[rev-vdW-DF2] 6R-lead iodide: mean atomic volume = 43 Å^3/atom [experiment: volume = 41.84 Å³/atom (diffraction)]
[r²SCAN+rVV10] K₃PtAs [Cmcm, no. 63]: mean atomic volume = 32 Å^3/atom
[DFT (r2SCAN)] zinc hydroxide (Zn(OH)₂) [P2₁2₁2₁, no. 19]: mean atomic volume = 10 Å^3/atom [experiment: volume = 10.72 Å³/atom (298 K, diffraction)]
[r²SCAN+rVV10] zinc-blende MgSe [F-43m]: mean atomic volume = 26 Å^3/atom
[r²SCAN+rVV10] ScAu₂ [I4/mmm, no. 139]: mean atomic volume = 18 Å^3/atom
[DFT (r2SCAN)] Sm2Ti2O7 [Fd-3m]: mean atomic volume = 12 Å^3/atom
[DFT (r2SCAN)] D03 PrMg₃: mean atomic volume = 26 Å^3/atom [experiment: volume = 25.48 Å³/atom (diffraction)]
[DFT (r2SCAN)] LaGd₂Al₄ [Immm, no. 71]: mean atomic volume = 26 Å^3/atom
[DFT (r2SCAN)] Li2MgO2 [I212121]: mean atomic volume = 10 Å^3/atom
[DFT (r2SCAN)] LaNiSn [Pnma, no. 62]: mean atomic volume = 22 Å^3/atom
[DFT (r2SCAN)] Sm₉S₈F₁₁ [Imm2, no. 44]: mean atomic volume = 17 Å^3/atom
[DFT (r2SCAN)] MnNi₅ [P2/m, no. 10]: mean atomic volume = 11 Å^3/atom
[r²SCAN+rVV10] beryllium hydroxide (Be(OH)₂) [P4₂/nmc, no. 137]: mean atomic volume = 7 Å^3/atom [experiment: Be(OH)2 (P212121): volume = 7.36 Å³/atom (5 K, diffraction)]
[r²SCAN+rVV10] Sr₂RhTaO₆ [P2₁/c, no. 14]: mean atomic volume = 12 Å^3/atom
[DFT (r2SCAN)] rubidium hexafluoroplatinate(IV) (Rb₂PtF₆) [P-3m1, no. 164]: mean atomic volume = 16 Å^3/atom
[DFT (r2SCAN)] CaYPd₂ [R3, no. 146]: mean atomic volume = 23 Å^3/atom